## Ru2CoPtAl4 in Cmmm
DFT-r2SCAN results
lattice parameter a: 5.957 Å
b: 11.70 Å
lattice parameter c: 3.005 Å
mass density: 8.948 g/cc
mean distance to the closest neighbouring atom: 2.543 Å

## CdGeN2 in P3m1, No. 156, (0001) in-plane biaxial strain of +3%
DFT (LDA) results
volume per atom: 14 Å³ per atom

## HfTi2VS8 in Pmmm, No. 47, (100) in-plane biaxial strain of +2%
DFT-r2SCAN results
remark: doubtful: the average over energy may be far from the value at the Fermi level itself, and can even change the other way
DOS near EF (about ±0.4 eV): 0.307 states/eV per atom
spin polarization near EF: 70.44 %

## Au9In2Sn in P-3m1, No. 164
DFT-r2SCAN results
calculated bandgap energy: 0.0 eV

## Rb3TaO8 in I-42m, +2.4% uniaxial strain along [100]
PET-MAD-S 1.6 (machine-learned potential) results
strain energy per atom: 2.076 meV per atom
uniaxial stress σ (positive in tension): 1.632 GPa

## ScBi2FeO6 in R3, No. 146
DFT-PBEsol results
softest optical mode frequency at q = 0 (negative if unstable): 85.97 cm^-1

## InAlAsSb in P3m1, No. 156, (10-10) in-plane biaxial strain of +0.75%
SevenNet-0 (machine-learned potential) results
strain energy per atom: 0.776 meV per atom
average in-plane stress (tensile positive): 0.547 GPa

## SnO2 in P63mc, No. 186, (0001) in-plane biaxial strain of +1.5%
LDA (VWN) results
calculated minimum direct band gap: 1.168 eV
expt.: unstrained SnO2 (P42/mnm): band gap = 3.47 eV (298 K)

## ordered Ta0.5Nb0.5C in P-6m2, No. 187
DFT-PBEsol results
in-plane ρ0 × λ (⊥ c): 11.10 10⁻¹⁶ Ω m²
product of resistivity and electron mean free path along the c direction: 5.809 10⁻¹⁶ Ω m²

## 2H-WSe2 in P63/mmc, No. 194, (0001) in-plane biaxial strain of +1%
DFT (LDA) results
calculated minimum direct band gap: 1.433 eV
expt.: unstrained WSe2 (2H, P63/mmc): smallest direct gap = 1.78 eV (single crystal, 117 K, A exciton series limit, n = 2 to 5, thickness above 200 nm, exciton absorption series)

## NbMoS4 in R3m, No. 160
GFN1-xTB (tight binding) results
bulk elastic modulus: 53 GPa

## CoCuAl in F-43m, +1.5% biaxial strain in the (111) plane, other dimensions held
PW91 results
DOS near EF (about ±0.2 eV): 1.206 states/eV per atom
average band velocity magnitude at EF: 2.372 10⁵ m/s
spin polarization near EF: -56.27 %
max. atomic spin moment ms: 1.037 μ_B

## AuGaBr4 in C2/m, No. 12
HSEsol results
calculated minimum direct band gap: 2.726 eV

## YAgO2 in P63/mmc, No. 194, (0001) in-plane biaxial strain of +2.4%
PET-OMAD-S+D3(BJ) (machine-learned potential) results
strain energy per atom: 10.66 meV per atom
average in-plane stress (tensile positive): 4.308 GPa

## rock-salt AgF
DFT-PBEsol results
remark: doubtful
DOS near EF (about ±0.2 eV): 0.187 states/eV per atom

## alpha-CsCl in Pm-3m, No. 221, (001) in-plane biaxial strain of -1.5%
DFT-HSE06 results
calculated bandgap energy: 6.8 eV
expt.: unstrained CsCl (Pm-3m): band gap = 8.3 eV

## ordered RuGe0.5Si0.5 in P21, No. 4, (001) in-plane biaxial strain of -1%
DFT-HSE06 results
remark: doubtful: the step to a band edge, which was taken from another method's bands, may not hold here
calculated minimum direct band gap: 0.645 eV
expt.: unstrained RuGe0.5Si0.5 (alloy, P213): band gap = 0.2 eV (electrical transport)

## antiperovskite Ca3PbO in Pm-3m, No. 221, under uniaxial strain of +2% in the [110] direction
PBEsol0 results
calculated bandgap energy: 0.4 eV

## h-BN in P63/mmc, +1.6% uniaxial strain along [11-20], other dimensions held
SCAN results
electron effective mass m*: 0.53 mₑ

## CoCuSn2 in P-3m1, -1% biaxial strain in the (11-20) plane
PET-MAD-S 1.6 (machine-learned potential) results
strain energy per atom: 1.529 meV per atom
average in-plane stress (tensile positive): -1.373 GPa

## Sr2ZrRuO6 in I4/m, -1.6% biaxial strain in the (100) plane
DFT-PBE results
DOS near EF (about ±0.2 eV): 0.265 states/eV per atom
spin polarization near EF: -98.60 %
max. atomic spin moment ms: 1.072 μ_B
strain energy per atom: 6.637 meV per atom
average in-plane stress (tensile positive): -5.059 GPa

## YAgZnP2 in P3m1, No. 156
DFT (LDA) results
remark: doubtful: the gap is so narrow that the bands may be inverted
hole effective mass (harmonic mean over directions): 0.159 mₑ

## BaSrZr2O6 in P4/mmm, No. 123, at a pressure of 6 GPa
DFT-PBE results
calculated minimum direct band gap: 3.593 eV

## In3GaO6 in R3
DFT-PBE results
calculated bandgap energy: 1.4 eV

## Zr2VWSe8, sheet, in the Zr2VWS8 lattice
DFT (LDA) results
remark: doubtful
max. atomic spin moment ms: 0.750 μ_B

## HfTaSi2 in Cmmm, No. 65
DFT-r2SCAN results
calculated bandgap energy: 0.0 eV

## Nb3Mo3Al2 in Pmm2, No. 25, under uniaxial strain of +0.8% in the [100] direction
DFT-r2SCAN results
volume per atom: 16 Å³ per atom

## ScAl2InO6 in R3
r²SCAN0 results
calculated minimum direct band gap: 6.247 eV

## TaNbP2 in C2/m
DFT-PBE results
DOS near EF (about ±0.2 eV): 0.625 states/eV per atom

## ZnTe in F-43m
r²SCAN+D3(BJ) results
calculated bandgap energy: 1.9 eV
expt.: band gap = 2.26 eV (bulk)

## W4GaS8 in F-43m, +1.5% biaxial strain in the (001) plane, other dimensions held
GFN1-xTB (tight binding) results
remark: doubtful: the average over energy may be far from the value at the Fermi level itself, and can even change the other way
DOS near EF (about ±0.4 eV): 0.361 states/eV per atom

## ordered ReS0.5Se1.5 in P3m1, No. 156
PET-OMat-S (machine-learned potential) results
remark: doubtful: it includes the strain energy of another functional's geometry
heat of formation: -0.1 eV/atom